Q: What does PET-OMat-S (machine-learned potential) give for ordered RuGe<sub>0.25</sub>Si<sub>0.75</sub> (R3) (remark: without LO-TO splitting)?
A: The maximum zone-center phonon frequency (no LO-TO splitting) is 420 cm-1.

Task: estimate the PET-OMat-S+D3(BJ) (machine-learned potential) result for TlGaSeTe (P-6m2) (remark: without LO-TO splitting).
Answer: maximum zone-center phonon frequency (no LO-TO splitting) 271 cm-1

Q: What does PBE+D3(BJ) give for CdI2-type hafnium diselenide (remark: without LO-TO splitting)?
A: The maximum zone-center phonon frequency (no LO-TO splitting) is 219 cm-1.

Task: estimate the PBE+D3(BJ) result for S<sub>2</sub>Se<sub>2</sub>TiZr (P3m1) (-2% isotropic strain within the (0001) plane) (remark: without LO-TO splitting).
Answer: maximum zone-center phonon frequency (no LO-TO splitting) 358 cm-1

Task: estimate the DFT-PBEsol result for barium zirconium titanium oxide (Ba<sub>2</sub>ZrTiO<sub>6</sub>) (Fm-3m) (+1% isotropic strain within the (001) plane) (remark: without LO-TO splitting).
Answer: maximum zone-center phonon frequency (no LO-TO splitting) 766 cm-1

Q: What does DFT-PBEsol give for indium gallium aluminum antimonide (In<sub>2</sub>GaAlSb<sub>4</sub>) (R3m) (remark: without LO-TO splitting)?
A: The maximum zone-center phonon frequency (no LO-TO splitting) is 310 cm-1.

Q: What does SevenNet-l3i5+D3(BJ) (machine-learned potential) give for indium gallium sulfide (InGaS<sub>3</sub>) (R3c) (-3% isotropic strain within the (0001) plane) (remark: without LO-TO splitting)?
A: The maximum zone-center phonon frequency (no LO-TO splitting) is 362 cm-1.

Q: What does WC give for A7 antimony (remark: without LO-TO splitting)?
A: The maximum zone-center phonon frequency (no LO-TO splitting) is 141 cm-1.
Experimentally, Sb (R-3m) has a highest zone-centre phonon of 149.2 cm⁻¹ (rhombohedral beta-phase (grey arsenic type), Raman spectroscopy).

Q: What does MACE-MPA-0 (machine-learned potential) give for the Mn-Co-Ni compound MnCo<sub>2</sub>Ni<sub>3</sub> (C2/m) (remark: without LO-TO splitting)?
A: The maximum zone-center phonon frequency (no LO-TO splitting) is 253 cm-1.

Task: estimate the PET-OMat-S (machine-learned potential) result for the Fe-Co-Pd-Rh compound FeCoPdRh (Pmmm) (remark: without LO-TO splitting).
Answer: maximum zone-center phonon frequency (no LO-TO splitting) 227 cm-1

Q: What does DFT-PBE give for zinc-blende aluminum phosphide (F-43m) (-2.4% isotropic strain within the (110) plane) (remark: without LO-TO splitting)?
A: The maximum zone-center phonon frequency (no LO-TO splitting) is 449 cm-1.
Experiment gives unstrained AlP (F-43m) a zone-centre TO phonon of 54.3 meV.

Task: estimate the DFT-PBEsol result for Al<sub>3</sub>As<sub>2</sub>P (Imm2) (-0.5% strain applied along the [010] axis) (remark: without LO-TO splitting).
Answer: maximum zone-center phonon frequency (no LO-TO splitting) 419 cm-1